BaV2PdO8 in P-3 / optB86b-vdW+U / calculated band gap: 1.8 eV
MgLiCuSnS4 in I-4 / r²SCAN / calculated band gap: 1.3 eV
GaBNP in P3m1, at 8 GPa / GGA-PBEsol / calculated band gap: 0.6 eV
Zr2MnZn3 in R-3m / OFR2 / calculated band gap: 0.0 eV
AgTlS in Pnma / B1WC / calculated band gap: 1.2 eV
InSbSSe2 in P3m1, +3% shear strain between [11-20] and [1-100] / DD-RSH-CAM / calculated band gap: 0.8 eV
FrNaTe in P4/nmm / r²SCAN+D4 / calculated band gap: 2.2 eV
Ti3InN in Pm-3m / HSE / calculated band gap: 0.0 eV
zinc(II) oxide in P63mc, -0.5% biaxial strain in the (11-20) plane / r²SCAN0 / calculated band gap: 3.5 eV [experiment: unstrained ZnO (hexagonal, P63mc): band gap 3.35 eV]
c-boron arsenide / r²SCAN0 / calculated band gap: 2.6 eV [experiment: band gap 1.82 eV (zincblende)]
Mg2Sc6N in Fm-3m / optB88-vdW / calculated band gap: 0.0 eV
Rb3CrO3F3 in R3, on the lattice of Rb3MoO3F3 / GGA-PBEsol / calculated band gap: 2.5 eV
Ba2CdTeO6 in R-3, +3.6% biaxial strain in the (0001) plane, other dimensions held / WC / calculated band gap: 0.8 eV [experiment: unstrained Ba2CdTeO6 (I4/m): band gap 3.3 eV (powder, diffuse reflectance)]
AlBP2 in R3m / HSE / calculated band gap: 1.3 eV
Al3NP2 in Imm2, at 5 GPa / HSE / calculated band gap: 0.9 eV
TaNb2S2Se4 in P3m1, on the lattice of TaPt2S2Se4 / HISS+SOC / calculated band gap: 0.0 eV
ordered Al0.2Sc0.4In0.4N in Imm2 / GGA-PBEsol / calculated band gap: 1.5 eV
zinc-blende BP in F-43m, -1.2% biaxial strain in the (111) plane / DD-RSH-CAM / calculated band gap: 1.9 eV [experiment: unstrained BP (F-43m): band gap 2.0 eV (300 K)]
cadmium(II) sulfide in R3m / WC / calculated band gap: 1.0 eV [experiment: CdS (phase not stated): band gap 2.43 eV (298 K, direct, bulk value)]
2H-SiC in P63mc, -0.8% uniaxial strain along [1-100] / B1WC / calculated band gap: 3.1 eV [experiment: unstrained SiC (2H, P63mc): band gap 3.2 eV]
VNi in P21/m, -0.8% uniaxial strain along [010] / GGA-PBEsol / calculated band gap: 0.0 eV
La3SbBiAs in C2/c, at 1 GPa / LDA / calculated band gap: 0.0 eV
Ga2Al2N3Sb in Cmm2 / LDA / calculated band gap: 0.0 eV
RhAu in Fddd / r²SCAN / calculated band gap: 0.0 eV